At the LDA level, MnPS3 [C2/m] (uniaxial [010] strain of +1.5%, laterally clamped) shows a magnetic moment of 0.0 μB/atom.

According to LDA, L10 CoNi has a magnetic moment of 1.2 μB/atom. When CoNi (Fm-3m) is measured, the saturation moment per atom is 1.2 μB (extrapolated to 0 K and infinite field, magnetic induction).

At the GGA-PBEsol level, cubic SrHfO3 shows a bulk modulus of 176 GPa.

At the GGA-PBEsol level, CaZrC4 [P-1] shows a lattice constant a of 3.512 Å, a lattice constant b of 3.902 Å, a lattice constant c of 6.415 Å, a density of 3.921 g/cm³ and a mean distance to the nearest neighbour of 1.659 Å.

At the LDA level, Ba3ZrHf2O9 [P4/mmm] (under uniaxial strain of +1.5% in the [001] direction) shows an electron effective mass of 0.48 m_e.

At the GW (G₀W₀@PBE) level, PbSnO3 [Amm2] shows a calculated smallest direct gap of 3.625 eV. In experiments on PbSnO3 (Fd-3m), the band gap is 2.8 eV (powder, UV-vis diffuse reflectance).

According to LDA (VWN), Ca2ZnN2 [I4/mmm] (+2.4% biaxial strain in the (001) plane) has a calculated smallest direct gap of 1.091 eV. Experimentally, unstrained Ca2ZnN2 (crystalline Ca2ZnN2, I4/mmm) has a smallest direct gap of 1.9 eV (powder).

According to PET-OMAD-S (machine-learned potential), GeSi2O6 [C222] (under uniaxial strain of -2.25% in the [001] direction) has an energy relative to the unstrained cell of 1.705 meV/atom and a uniaxial stress, positive in tension of -1.593 GPa.